Simulation summary

TlCu7O4 (C2/m) / HSE / computed band-gap energy: 1.58 eV
SrO2 (I4/mmm), at the lattice parameters of BaO2 / GGA-PBEsol / computed band-gap energy: 2.63 eV
B6P (R-3m), +1% axial strain in the [0001] direction / HSE / computed band-gap energy: 3.22 eV [experimental value: unstrained B6P (R-3m): band gap = 3.35 eV]
HfPbPBr, 2D form / r²SCAN / computed band-gap energy: 0.00 eV
Li8HfO6 (R-3), at 12 GPa / GGA-PBEsol / computed band-gap energy: 5.67 eV
YAl4BN6 (P3m1), at a pressure of 6 GPa / HSE06@PBE / computed band-gap energy: 3.98 eV
KLaZrTiO6 (P2/m) / PBE+U / computed band-gap energy: 2.39 eV
PbSiC2 (P3m1), -1.5% biaxial strain parallel to (10-10), zero out-of-plane strain / GW (G0W0 from PBE) / computed band-gap energy: 1.23 eV
Ga3AlN4 (Cm), +2% equibiaxial strain in (100) / HSE06@PBE / computed band-gap energy: 3.16 eV [experimental value: Al0.25Ga0.75N (alloy, amorphous): optical gap = 4.1 eV (film, from transmission cutoff near 300 nm, UV-visible transmission)]
Al4GaP4Sb (Cm), -4.5% biaxial strain parallel to (001), zero out-of-plane strain / mBJ / computed band-gap energy: 0.73 eV
Ba2FeMoO6 (P4/mmm), P4/mmm order with 33% unlike pairs / HSEsol / computed band-gap energy: 0.00 eV
In2GaAlSb4 (Pmm2), -1.5% uniaxial strain along [010] / GGA-PBE / computed band-gap energy: 0.00 eV
cubic perovskite RbMgF3 (Pm-3m) / LDA / computed band-gap energy: 7.50 eV
PbS (P63/mmc) / PBE0 (remark: doubtful: the run may have ended in a false, metastable or unconverged electronic or spin state) / computed band-gap energy: 0.19 eV [experimental value: PbS (phase not stated): band gap = 0.41 eV (bulk crystal)]
Pt2AgCu5 (Cmmm), -1.5% biaxial strain in the (010) plane / GGA-PBE / computed band-gap energy: 0.00 eV
Ge3Si3N8 (Imm2), +1.5% equibiaxial strain in (001) / HSE06@PBE / computed band-gap energy: 3.47 eV
GeSi3C3Sn (Cm) / GGA-PBE / computed band-gap energy: 0.00 eV
BiPb2TaO6 (Pmm2) / HSE / computed band-gap energy: 2.32 eV
TiRuO3 (R3c) / LDA / computed band-gap energy: 0.44 eV
1T-WTe2 / LDA / computed band-gap energy: 0.00 eV [experimental value: WTe2 (1T', 6-layer polytype): band gap = 0.06 eV (quantum spin Hall monolayer on bilayer graphene/6H-SiC, ARPES)]
MnFe2Pt9 (P4/mmm) / r²SCAN / computed band-gap energy: 0.00 eV
KBiHf2O6 (Amm2) / GGA-PBEsol / computed band-gap energy: 3.52 eV
Fe2RuPb (Fm-3m) / GGA-PBE / computed band-gap energy: 0.00 eV
ZrO2 (P4_2/nmc), +1% axial strain in the [110] direction / GGA-PBEsol / computed band-gap energy: 3.88 eV [experimental value: unstrained ZrO2 (tetragonal, P42/nmc): band gap = 5.8 eV]
Pb6SSe2Te3 (C2/m), +3.6% biaxial strain in the (001) plane, other dimensions held / LDA / computed band-gap energy: 0.42 eV
AsAl2BN4 (Pm) / HSE / computed band-gap energy: 2.22 eV
PbHgZnS3 (P3m1) / WC / computed band-gap energy: 0.67 eV
AuO2F6 (P-1), -2% uniaxial strain along [100] / r2SCAN+D3(BJ) / computed band-gap energy: 0.00 eV
NiCu2AuSn2 (I4mm) / GGA-PBE / computed band-gap energy: 0.00 eV
W2MoGeSi5 (Cm), +3% biaxial strain parallel to (100), zero out-of-plane strain / GGA-PBEsol / computed band-gap energy: 0.00 eV
WMoSe3Te (P3m1) / GGA-PBE / computed band-gap energy: 0.63 eV
Al2B2N3P (Pmm2) / HSE06@PBE / computed band-gap energy: 2.25 eV